{"formula": "monoclinic MoW2S3Se3", "sg": "Cm, no. 8", "case": "2D form, 1L", "xc": "PBE+D3(BJ)", "ΔH_f [eV atom⁻¹]": -0.7}
{"formula": "tetragonal intermetallic TiRhCoAl", "sg": "P4mm, no. 99", "xc": "PET-OMat-S (machine-learned potential)", "compression modulus [GPa]": 172}
{"formula": "rhombohedral InSbTe3", "sg": "R3m, no. 160", "case": "2D form, 1L", "xc": "PBE+D3(BJ)", "cleavage energy [J/m²]": 0.5}
{"formula": "rhombohedral ordered InP0.8Sb0.2", "sg": "R3m, no. 160", "xc": "DFT-PBEsol", "ΔH_f [eV atom⁻¹]": -0.1}
{"formula": "cubic ordered Ga0.25Al0.75N", "sg": "P-43m, no. 215", "case": "C_N, 1 of 16 replaced", "xc": "DFT (LDA)", "remark": "doubtful", "net μ_spin per cell [μB]": 0.106, "highest spin moment of any atom [μB]": 0.016}
{"formula": "monoclinic Pb3Cd2Se5 (lead cadmium selenide)", "sg": "C2/m, no. 12", "case": "(010) slab, 6.0-Å-thick slab", "xc": "DFT-r2SCAN", "CBM depth below vacuum [eV]": 3.4}
{"formula": "marcasite-type RuAs2", "sg": "Pnnm", "case": "(100) surface, 13.7 Å film", "xc": "DFT-PBE", "surface energy γ [J/m²]": 2.0}
{"formula": "K2ClI", "sg": "R-3m", "case": "(11-20) surface, 4.5 Å film", "xc": "WC", "valence band maximum below the vacuum level [eV]": 5.3}
{"formula": "trigonal WSSe", "sg": "P3m1, no. 156", "case": "2D form, number of layers: 2", "xc": "r2SCAN+D3(BJ)", "calculated bandgap energy [eV]": 1.3, "measured": "WSSe (P3m1): optical gap = 1.84 eV (film, 1 layer, photoluminescence band centre)"}
{"formula": "cubic sodium sulfide(110) surface", "sg": "Fm-3m, no. 225", "case": "6.8-Å-thick slab", "xc": "PBE+D3(BJ)", "valence band maximum below the vacuum level [eV]": 4.5}
{"formula": "monoclinic Si4CGe3", "sg": "Pm, no. 6", "case": "V_Si^× (site 1 of 8), 32-atom supercell, referenced to the pure elements", "xc": "PET-OMat-S (machine-learned potential)", "defect formation enthalpy ΔH_f [eV]": 1.7}
{"formula": "TiSSe", "sg": "P3m1", "case": "sheet, 4 layers", "xc": "PBE+D3(BJ)", "cleavage energy [J/m²]": 0.6}